r²SCAN run on hexagonal Fe3LiNi3P3Si (space group P-6m2, no. 187) finished: shear modulus = 79 GPa, Young's modulus = 200 GPa
r²SCAN run on monoclinic BaIn2Se6Zr (space group C2/c, no. 15) finished: magnetic moment = 0.00 μB/atom
r²SCAN run on La2Be2GaGe (space group P63mc) finished: formation energy = -0.54 eV/atom
r²SCAN run on trigonal Co3Pd9Ti4 (space group P-3m1, no. 164) finished: density = 9.75 g/cm³, energy above competing phases = 50 meV/atom, cohesive energy = 4.86 eV/atom, states at Fermi level = 0.46 per eV per atom
r²SCAN run on burnt lime finished: volume = 13.8 Å³/atom [measured: volume 13.94 Å³/atom (298 K, diffraction)]
r²SCAN run on rhombohedral Ge2Ni3 (space group R-3m, no. 166) finished: density = 8.24 g/cm³, energy above competing phases = 6 meV/atom, cohesive energy = 4.61 eV/atom, states at Fermi level = 0.60 per eV per atom
rev-vdW-DF2 run on orthorhombic chlorine monofluoride (space group Cmc2_1, no. 36) finished: volume = 20.6 Å³/atom
r2SCAN+rVV10 run on triclinic C8HS (space group P1, no. 1) finished: volume = 10.8 Å³/atom
r²SCAN run on TaV5C3 (space group C2/m), (10-1) surface finished: work function = 3.52 eV
r2SCAN+rVV10 run on Fe3PS6 (space group Cm) finished: magnetic moment = 0.50 μB/atom
r2SCAN+rVV10 run on AlSiO2(BO3) (space group P-1) finished: calculated least direct gap = 6.82 eV
r²SCAN run on CoRuSi2 (space group P21) (remark: the magnetic order is undecided) finished: largest atomic moment = 1.05 μB, magnetisation = 0.00 T, lead of parallel spins over the best other order = -1 meV per magnetic atom
r²SCAN run on triclinic KPo2Zn2 (space group P-1, no. 2) finished: volume = 33.2 Å³/atom
r²SCAN run on rhombohedral CrIn3Mg2S8 (space group R-3m, no. 166) finished: calculated band gap = 1.89 eV
r²SCAN run on monoclinic O4ReRu (space group P2_1, no. 4) finished: bulk modulus = 260 GPa
HSE run on Ca2RuO5 (space group P212121) finished: magnetic moment = 0.00 μB/atom
r2SCAN+U run on orthorhombic GeNi2O5Zn (space group Imma, no. 74) finished: magnetic moment = 0.11 μB/atom
r2SCAN+rVV10 run on cubic silver astatide (space group Fm-3m, no. 225) finished: volume = 30.1 Å³/atom
r²SCAN run on WCuSi (space group C2/m) finished: volume = 13.2 Å³/atom
r²SCAN run on rhombohedral Mn7Nb3V2 (space group R3m, no. 160), (10-14)-oriented surface finished: surface energy = 2.47 J/m2
r²SCAN run on BaFeAs2 (space group Imm2) finished: calculated least direct gap = 0.31 eV
HSE run on orthorhombic CoNi3O4 (space group Cmmm, no. 65) finished: largest atomic moment = 2.60 μB, magnetisation = 0.16 T, lead of parallel spins over the best other order = -95 meV per magnetic atom
r2SCAN+rVV10 run on orthorhombic Cl4Mn3Te2 (space group Pnnm, no. 58) finished: shear modulus = 18 GPa, Young's modulus = 48 GPa
r2SCAN+rVV10 run on BeGe2P2 (space group P1) finished: volume = 18.4 Å³/atom